{"compound": "Ba3CdP2O", "space_group": "P4/mmm", "system": "on the lattice of Ba3ZnP2O", "method": "PBEsol+U", "hole mass (harmonic mean over directions) [m_e]": 0.277}
{"compound": "K4ZnAsP", "space_group": "R3m", "system": "uniaxial strain ε = +1.5% along [11-20]", "method": "DFT (PBE)", "remark": "doubtful", "hole mass (harmonic mean over directions) [m_e]": 2.221}
{"compound": "WMoS3Se", "space_group": "R3m", "system": "ε_biax = +3% in the (0001) plane", "method": "GFN1-xTB (tight binding)", "hole mass (harmonic mean over directions) [m_e]": 1.267}
{"compound": "cubic cesium lead bromide", "space_group": "Pm-3m", "system": "ε_biax = -0.75% in the (001) plane", "expt.": "unstrained CsPbBr3 (Pnma): hole mass = 0.26 m_e (angle-resolved photoelectron spectroscopy)", "method": "DFT (PBE)", "hole mass (harmonic mean over directions) [m_e]": 0.168, "energy relative to the unstrained cell [meV/atom]": 0.815, "mean in-plane stress, positive in tension [GPa]": -0.375}
{"compound": "Mg4TeSe3", "space_group": "R3m", "system": "-2% biaxial strain in the (0001) plane", "method": "DFT-LDA", "hole mass (harmonic mean over directions) [m_e]": 0.425, "energy relative to the unstrained cell [meV/atom]": 5.779, "mean in-plane stress, positive in tension [GPa]": -1.706}
{"compound": "CsTlTiF6", "space_group": "P3m1", "system": "uniaxial strain ε = -3% along [11-20]", "method": "DFT (PBEsol)", "remark": "doubtful", "hole mass (harmonic mean over directions) [m_e]": 2.545}
{"compound": "SnGeS3Se", "space_group": "P1", "system": "+3% biaxial strain in the (001) plane, other dimensions held", "method": "DFT-LDA", "remark": "doubtful", "hole mass (harmonic mean over directions) [m_e]": 0.779}
{"compound": "Mg2SnGeO6", "space_group": "R3", "system": "uniaxial strain ε = +2% along [11-20]", "method": "DFT (PBE)", "remark": "doubtful", "hole mass (harmonic mean over directions) [m_e]": 1.932}
{"compound": "InAlAsP", "space_group": "R3m", "method": "DFT (PBEsol)", "hole mass (harmonic mean over directions) [m_e]": 0.155}
{"compound": "CaHf2O5", "space_group": "Cmcm", "system": "-1.5% biaxial strain in the (001) plane", "method": "DFT-LDA", "remark": "doubtful", "hole mass (harmonic mean over directions) [m_e]": 1.690}
{"compound": "greenockite (cadmium sulfide)", "expt.": "hole mass = 0.8 m_e (density-of-states), shear modulus = 15 GPa, Young's modulus = 45 GPa, C11 = 81 GPa (wurtzite, single crystal, isothermal, static bending and torsion), C12 = 53.2 GPa", "method": "DFT (PBEsol)", "hole mass (harmonic mean over directions) [m_e]": 0.317, "shear modulus (Hill average) [GPa]": 17.32, "Young's modulus (Hill average) [GPa]": 47.52, "elastic constant C11 [GPa]": 86.04, "elastic constant C12 [GPa]": 52.72}
{"compound": "LiC", "space_group": "Immm", "system": "ε_biax = +1% in the (001) plane", "method": "DFT (PBE)", "hole mass (harmonic mean over directions) [m_e]": 1.898, "energy relative to the unstrained cell [meV/atom]": 0.889, "mean in-plane stress, positive in tension [GPa]": 1.190}
{"compound": "SrPbTi2O6", "space_group": "Imm2", "system": "in the BaSrTi2O6 lattice", "method": "DFT (PBEsol)", "remark": "doubtful", "hole mass (harmonic mean over directions) [m_e]": 1.058}
{"compound": "Pb2ScNbO6", "space_group": "P4/mmm", "method": "DFT (PBEsol)", "remark": "doubtful", "hole mass (harmonic mean over directions) [m_e]": 0.453}
{"compound": "Zr4HfO10", "space_group": "Immm", "system": "at a pressure of 12 GPa", "method": "DFT (PBEsol)", "remark": "doubtful", "hole mass (harmonic mean over directions) [m_e]": 0.696}
{"compound": "KLiMn3O6", "space_group": "C2", "system": "at a pressure of 4 GPa", "method": "DFT (PBEsol)", "remark": "doubtful", "hole mass (harmonic mean over directions) [m_e]": 7.274}
{"compound": "Sn3S5Se", "space_group": "P3m1", "system": "ε_biax = -0.75% in the (0001) plane", "method": "DFT-LDA", "hole mass (harmonic mean over directions) [m_e]": 0.624, "energy relative to the unstrained cell [meV/atom]": 1.168, "mean in-plane stress, positive in tension [GPa]": -1.150}
{"compound": "InGaAlN3", "space_group": "P3m1", "method": "DFT-LDA", "remark": "doubtful", "hole mass (harmonic mean over directions) [m_e]": 0.422}
{"compound": "Al2SeS", "system": "2D sheet", "method": "r2SCAN meta-GGA", "hole mass (harmonic mean over directions) [m_e]": 2.268}
{"compound": "tantalum pentoxide", "space_group": "Pmm2", "method": "vdW-DF-C09", "hole mass (harmonic mean over directions) [m_e]": 1.751}
{"compound": "monoclinic tungsten trioxide", "space_group": "P2_1/c", "system": "+1.6% strain along the [001] axis, no transverse cell relaxation", "method": "revTPSS", "remark": "doubtful: a control may not isolate what it is meant to, or may not be quite as described", "hole mass (harmonic mean over directions) [m_e]": 1.566}
{"compound": "Na2TaNbO6", "space_group": "R3", "system": "ε_biax = -0.75% in the (0001) plane", "method": "DFT (PBE)", "remark": "doubtful", "hole mass (harmonic mean over directions) [m_e]": 2.468}
{"compound": "silicon carbide", "space_group": "P3m1", "system": "at a pressure of 3 GPa", "expt.": "SiC (phase not stated) at ambient pressure: hole mass = 1 m_e", "method": "DFT (PBE)", "hole mass (harmonic mean over directions) [m_e]": 0.572}
{"compound": "ScZnGaO4", "space_group": "R3m", "method": "AM05", "remark": "doubtful", "hole mass (harmonic mean over directions) [m_e]": 0.958}